Calculated properties

- W₂RhAl (I4/mmm): DFT (r2SCAN) formation energy from the elements -0.19 eV atom⁻¹
- SrSbO₂Cl (Cmcm): GAM formation energy from the elements -1.96 eV atom⁻¹
- ZrAuCd₂ (P4/mmm): SCAN formation energy from the elements -0.32 eV atom⁻¹
- TaRh₂Ni (P4/mmm): hybrid DFT (HSE06) (remark: doubtful: it includes the strain energy of another functional's geometry) formation energy from the elements -0.62 eV atom⁻¹
- wurtzite AlAs (P63mc): WC formation energy from the elements -0.45 eV atom⁻¹ [lab value: AlAs (F-43m): formation enthalpy = -120 kJ/mol]
- Ta₈Ge₃C (P422): hybrid DFT (HSE06) formation energy from the elements -0.29 eV atom⁻¹
- B2 rhodium aluminide (Pm-3m): DFT (r2SCAN) formation energy from the elements -1.18 eV atom⁻¹ [lab value: formation enthalpy = -212.7 kJ/mol, or -1.102 eV/atom (powder, direct synthesis calorimetry)]
- WMoSiGe₃ (Amm2): LAK formation energy from the elements 0.02 eV atom⁻¹